Formula & Symmetry & Case & Functional & Remark & Result & experiment \\
\hline
trigonal Sc2Ti3N4 & P-3m1 & on the lattice of Sc2Zr3N4 & DFT (PBEsol) & doubtful & density of states N(E) averaged over approximately EF ± 0.2 eV 0.547 states/eV per atom & - \\
tetragonal Tl2MnSiS4 & I-42m & on the lattice of Tl2MnSiSe4 & r2SCAN+rVV10 & doubtful & hole effective mass (harmonic mean over directions) 1.462 m_e & - \\
trirutile Ta2VO6 & - & - & HISS & not the ground state & calculated band gap Eg 2.39 eV & - \\
Ni3In & P63/mmc & -2.4% uniaxial strain along [0001] & DFT (PBEsol) & - & net spin moment 0.11 μ_B/atom & - \\
tetragonal Cr4Ga & I4/m & - & r2SCAN meta-GGA & - & density of states N(E) averaged over approximately EF ± 0.2 eV 0.669 states/eV per atom; G_VRH 129.4 GPa; Young's modulus (Voigt–Reuss–Hill average) 329.1 GPa; second-order elastic constant C11 406.7 GPa; second-order elastic constant C12 145.2 GPa; second-order elastic constant C13 162.1 GPa & - \\
trigonal Co8NiAg & P3m1 & +3% biaxial strain in the (11-20) plane & DFT-LDA & - & net spin moment 1.33 μ_B/atom & - \\
Sr2Cu2BiSb & P-4m2 & - & SevenNet-0 (machine-learned potential) & - & ΔHf -0.50 eV atom⁻¹ & - \\
tetragonal CaGe2S3 & I4/mmm & on the lattice of CaSn2S3 & WC & - & calculated band gap Eg 0.85 eV & - \\
tetragonal MoNbCo2Si4 & P-4m2 & - & r2SCAN meta-GGA & - & calculated density 6.796 g/cm3; nearest-neighbor distance averaged over all atoms 2.477 Å; a 3.503 Å; unit-cell edge length c 8.346 Å; average nearest-neighbor distance at the 12-coordinate Mo site 2.613 Å & - \\
Mn2Ir5Rh5 & Pmmm & +4.5% shear strain between [010] and [100] & PBEsol+DMFT & - & maximum long-time d-shell magnetic moment in the paramagnetic phase 2.769 Bohr magnetons; maximum short-time (τ = 0) d-shell moment 3.183 Bohr magnetons & - \\
cubic TaCo & Pm-3m & -2% biaxial strain in the (001) plane & HSE06 hybrid DFT & not the ground state; doubtful & total energy per atom referenced to zero strain 12.84 meV atom⁻¹; mean in-plane stress (negative in compression) -7.168 GPa & - \\
trigonal C6H10O3 & P3_2 & at 4 GPa & HSE06+D3(BJ) & - & calculated band gap Eg 6.20 eV & - \\
rhombohedral InZrN2 & R-3m & - & DFT (PBEsol) & - & density of states N(E) averaged over approximately EF ± 0.4 eV 0.362 states/eV per atom; configurational energy (P4/mmm ordering taken as zero) 30.62 meV atom⁻¹ & - \\
Ca3Au2AgAl3 & P-62m & - & SG4 & - & volume per atom 21.1 Å³/atom & - \\
trigonal TaNb6WC4 & P3m1 & +1% biaxial strain in the (0001) plane, other dimensions held & r2SCAN-L & - & density of states N(E) averaged over approximately EF ± 0.4 eV 0.426 states/eV per atom & - \\
monoclinic ordered Si2.5Sn1.5C & Cm & - & r2SCAN meta-GGA & - & density of states N(E) averaged over approximately EF ± 0.2 eV 0.180 states/eV per atom & - \\
tetragonal Ta4TiCrFe2 & P4/mmm & - & DFT-LDA & - & net spin moment 0.04 μ_B/atom & - \\
CdI2-type TiTe2 & - & +1% uniaxial strain along [11-20] & HSE06+D3(BJ) & - & calculated band gap Eg 0.00 eV & unstrained TiTe2 (P-3m1): band gap 0 eV (metallic, no gap) \\
KBiSe2 & P4/mbm & on the lattice of KAuSe2 & AM05 & - & calculated band gap Eg 0.00 eV & unstrained KBiSe2 (R-3m): band gap 1.09 eV (powder, diffuse reflectance) \\
tetragonal LaMnNP & P4/nmm & - & PBEsol+SOC & - & net spin moment 0.36 μ_B/atom & - \\
tetragonal Na5Co2S4Br & I4mm & - & optPBE-vdW & - & highest spin moment of any atom 1.799 Bohr magnetons & - \\
Sc3Cd2In & P4/mmm & +2.4% biaxial strain in the (100) plane & BEEF-vdW & - & density of states N(E) averaged over approximately EF ± 0.2 eV 1.067 states/eV per atom; total energy per atom referenced to zero strain 3.598 meV atom⁻¹; mean in-plane stress (negative in compression) 1.254 GPa & - \\
rhombohedral KNaBeGeCl6 & R3 & - & WC & - & calculated lowest direct bandgap 4.335 eV & - \\
hexagonal ordered Mg0.5Cd0.5Se & P-6m2 & - & PET-OMAD-S (machine-learned potential) & - & ΔHf -0.83 eV atom⁻¹ & - \\
Ni4Zn3 & I4/mmm & - & PET-OMat-S (machine-learned potential) & - & ΔHf -0.12 eV atom⁻¹ & - \\
MnRhP & P-62m & - & HSE12s & - & net spin moment 1.51 μ_B/atom & saturation moment per atom 1 μB (4.2 K, magnetization) \\
monoclinic ordered Sc0.75Al0.25N & P2/m & -0.75% biaxial strain in the (100) plane & r2SCAN meta-GGA & - & total energy per atom referenced to zero strain 2.056 meV atom⁻¹; mean in-plane stress (negative in compression) -3.773 GPa & - \\
NbW5Mo6 & Immm & - & r2SCAN meta-GGA & - & a 4.479 Å; lattice constant b 6.339 Å; unit-cell edge length c 13.45 Å; calculated density 13.81 g/cm3; nearest-neighbor distance averaged over all atoms 2.727 Å & - \\
orthorhombic Ta2CoB2 & Immm & on the lattice of Mo2CoB2 & mBEEF & - & calculated band gap Eg 0.00 eV & - \\
Hf5Zn3 & P4/mmm & -1% biaxial strain in the (001) plane & r2SCAN meta-GGA & - & strain perpendicular to the (001) plane 1.439 % & - \\
orthorhombic GeBi3O7 & C222_1 & on the lattice of SnBi3O7 & DFT (PBEsol) & doubtful: the average over energy may be far from the value at the Fermi level itself, and can even change the other way & density of states N(E) averaged over approximately EF ± 0.4 eV 0.322 states/eV per atom & - \\
monoclinic Zr2HfTaC2N2 & C2/m & - & HSE06 hybrid DFT & - & calculated band gap Eg 0.00 eV & - \\